Simulation summary

Compound; Space group; System; Method; Remark; Calculated band gap [eV]; lab value
In2Ba2Se5; Pbca; -; MS2; -; 1.80; -
cubic perovskite MgKF3; -; -; HSE06+D3; -; 9.74; -
defect chalcopyrite In2ZnTe4; -; structure relaxed with r2SCAN+rVV10; mBJ; -; 1.65; band gap = 1.4 eV (roughly, a direct gap, at an unstated temperature, by optical absorption)
orthorhombic Ag2SO4; Fddd; -; r2SCANh; -; 2.69; optical gap = 3.86 eV (at room temperature, by diffuse reflectance, on a polycrystalline sample)
ZnBaOS; Cmcm; geometry optimized with r2SCAN; PBEsol-1/2; -; 3.81; optical gap = 3.9 eV (give or take 0.3, at an unstated temperature, by diffuse-reflectance spectroscopy)
Al2Mo3O12; P21/c; -; B3LYP; -; 5.60; -
olivine ZnTm2S4; -; -; rVV10; 4f levels left out; 2.31; band gap = 3.6 eV (olivine type)
GaCd2AgS4; Pmn2_1; -; revPBE+D3; -; 1.26; band gap = 2.28 eV (single crystal, 297 K, optical absorption edge)
trirutile CoSb2O6; -; -; PBE+U; -; 0.57; optical gap = 1.82 eV (powder, UV-visible spectroscopy)
Co3S4; Fd-3m; -; optB88-vdW; -; 0.00; -
Pb2RbCl5; P2_1/c; -; r2SCAN+D3; -; 4.07; band gap = 4.83 eV (monoclinic)
jeppeite (Ti6K2O13); -; -; PBE; -; 2.84; band gap = 3.5 eV (powder)